MnSiO3 clinopyroxene: calculated and measured properties

Density: calculated: r²SCAN+U 3.78 g/cm³; r²SCAN+U+rVV10 3.85 g/cm³ | lab: 3.819 g/cm³ (primitive clinopyroxene)
Volume: calculated: r²SCAN 11.52 Å³/atom; LDA 11.12 Å³/atom; PBE0 11.73 Å³/atom; BEEF-vdW 12.21 Å³/atom; HSE 11.74 Å³/atom; r²SCAN+U+rVV10 11.3 Å³/atom; MS2 11.55 Å³/atom; AM05 11.83 Å³/atom; GGA-PBEsol 11.56 Å³/atom; vdW-DF-cx 11.53 Å³/atom; GGA-PBE 12.21 Å³/atom; r²SCAN0 11.33 Å³/atom; r²SCAN+D4 11.34 Å³/atom; revPBE 15.37 Å³/atom | lab: 11.39 Å³/atom (diffraction)
Bulk modulus: calculated: optB86b-vdW 85.1 GPa; RPBE, Reuss's bound, as under hydrostatic pressure 109 GPa; r²SCAN+D4, Reuss's bound, as under hydrostatic pressure 68.7 GPa; LDA 87.8 GPa; r²SCAN 93.6 GPa; GGA-PBE 53.7 GPa; r²SCANh, Reuss's bound, as under hydrostatic pressure 67.3 GPa; optB86b-vdW, Reuss's bound, as under hydrostatic pressure 72.5 GPa; revTPSS, Reuss's bound, as under hydrostatic pressure 73.7 GPa; MS2, Reuss's bound, as under hydrostatic pressure 81.8 GPa; GGA-PBEsol 79.8 GPa; revTPSS 84.9 GPa; rev-vdW-DF2 83.3 GPa; revPBE 113 GPa | lab: 102 GPa (clinopyroxene P21/c)